DFT results

[AMSET without the carriers' screening of phonons (r2SCAN's bands fitted to HSE06's, with spin-orbit coupling)] orthorhombic Ba3BN3 [P212121, #19], temperature: 900, bands: hse06, carriers: electrons, doping: 19: electron mobility at 900 K (AMSET) = 7 cm² V⁻¹ s⁻¹, electron mobility μe at 900 K along the second-highest-mobility axis (AMSET) = 7 cm² V⁻¹ s⁻¹, Fröhlich scattering fraction for electrons in the impurity-free crystal at 900 K = 99 %, intrinsic electron–polar-phonon scattering rate at 900 K = 514.6 per ps, electron drift mobility μ computed using AMSET at a carrier density of 10¹⁹ cm⁻³ and 900 K = 7 cm² V⁻¹ s⁻¹, electrical conductivity at an electron concentration of 10¹⁹ cm⁻³ and 900 K (AMSET) = 11 S/cm
[r2SCAN+rVV10] TlVCl6 [C2/c]: average volume per atom = 23.7 Å³/atom
[r²SCAN] hexagonal InMg2B2 [P-6m2, #187]: total magnetic moment per atom = 0.00 Bohr magnetons per atom
[HSE06+D3] monoclinic SnPtS4 [P2/m, #10]: computed minimum direct band gap = 2.01 eV, ρ_calc = 6.26 g cm⁻³, energy above the convex hull of competing phases = 5 meV/atom
[r²SCAN] orthorhombic HfYb2O4 [Pbam, #55]: shear modulus μ = 73 GPa, elastic modulus = 188 GPa
[r²SCAN] rhombohedral Ga12HgCs4Sb6P4 [R3, #146]: E_f = -0.35 eV/atom
[r²SCAN] Sc3CdN [Pm-3m]: B0 = 111 GPa
[r²SCAN] PbSb2O6-type CaSb2O6 [P-31m], temperature: 300: c-axis lattice thermal conductivity at 300 K from the Boltzmann transport equation with r2SCAN = 6.13 W/mK
[r²SCAN] (0 1 3)-oriented orthorhombic Ga4Zn2Ir4OsRuGe4 surface [Pnn2, #34] (remark: may be polar): surface energy σ = 1.57 J/m^2
[r²SCAN] NbTc2Ge [Fm-3m], (210) surface: WF = 4.02 eV
[r²SCAN] Ca2YN2 [P-3m1]: total magnetic moment per atom = 0.00 Bohr magnetons per atom
[Meep, on r2SCAN+rVV10] Nb5GeSb2 [I4/mcm]: image contrast of the mask's dense lines = 95.9 %, best focus (BF) difference between two pitches on the photomask = 5.5 nm
[Boltzmann equation in r2SCAN+rVV10] PtGeS [Pca21], temperature: 300: average κ_lat (r2SCAN+vdW, 300 K) = 25.7 W/mK, lowest directional κL at 300 K (r2SCAN, phonon BTE) = 21.93 W/mK, ratio of κL in the most conductive direction to that in the least conductive at 300 K (Boltzmann transport, r²SCAN) = 1.32, average phonon broadening relative to mode frequency at 300 K from the BTE with the r2SCAN functional = 0.30 %, fraction of the phonon thermal conductivity carried by interband tunneling at 300 K (r2SCAN BTE) = 0.00 %
[Boltzmann equation in r2SCAN+rVV10] rhombohedral Mg2SeS [R-3m, #166], temperature: 300: average κ_lat (r2SCAN+vdW, 300 K) = 6 W/mK, lowest directional κL at 300 K (r2SCAN, phonon BTE) = 5.95 W/mK, ratio of κL in the most conductive direction to that in the least conductive at 300 K (Boltzmann transport, r²SCAN) = 1.01, average phonon broadening relative to mode frequency at 300 K from the BTE with the r2SCAN functional = 1.98 %, fraction of the phonon thermal conductivity carried by interband tunneling at 300 K (r2SCAN BTE) = 3.32 %
[r²SCAN] hexagonal Hf4TeS [P63/mmc, #194]: logarithmic moment ω_log of the Eliashberg spectral function at the r2SCAN level = 11.7 meV, λep⟨(ħω)²⟩ = 44 meV²
[r²SCAN] orthorhombic TiAlScO5 [Pnma, #62], temperature: 300: c-axis lattice thermal conductivity at 300 K from the Boltzmann transport equation with r2SCAN = 8.69 W/mK
[r2SCAN+U] B1 manganous oxide: average volume per atom = 10.9 Å³/atom; vs observed: volume 11.02 Å³/atom (diffraction)
[DD-RSH-CAM with spin-orbit coupling] hexagonal KCsAs [P63/mmc, #194]: offset of the lowest direct gap above the band gap calculated with DD-RSH-CAM = 0.00 eV
[r²SCAN] tetragonal LaVO4 [I41/amd]: ρ_calc = 4.62 g cm⁻³, energy above the convex hull of competing phases = -172 meV/atom, atomisation energy per atom = 6.61 eV/atom
[HSE06 with spin-orbit coupling] Na2PdTeS [Cm]: spin splitting at the bottom of the conduction band with the HSE06 hybrid functional = 115 meV, energy gap Eg from the HSE06 hybrid functional with spin–orbit interaction = 1.02 eV, uniaxial share of the spin texture around the valence band maximum, calculated with HSE06 = 96 %, HSE06 spin splitting at the valence band maximum = 165 meV, linear spin-splitting coefficient at the valence band maximum (HSE06) = 1.01 eV Å, difference between the minimum direct gap and the fundamental gap (HSE06+SOC) = 0.90 eV
[GGA-PBEsol] orthorhombic CoScB2 [Cmcm, #63]: B0 = 219 GPa
[HSE06] orthorhombic NbSiO3N [Ima2, #46]: E_f = -2.23 eV/atom
[r²SCAN] monoclinic Ti2HfGeO8 [C2, #5]: ρ_calc = 6.48 g cm⁻³, energy above the convex hull of competing phases = 52 meV/atom, atomisation energy per atom = 6.55 eV/atom
[r²SCAN] orthorhombic Ti2SrO5 [Pmmn, #59]: ρ_calc = 3.99 g cm⁻³, energy above the convex hull of competing phases = 17 meV/atom, atomisation energy per atom = 6.56 eV/atom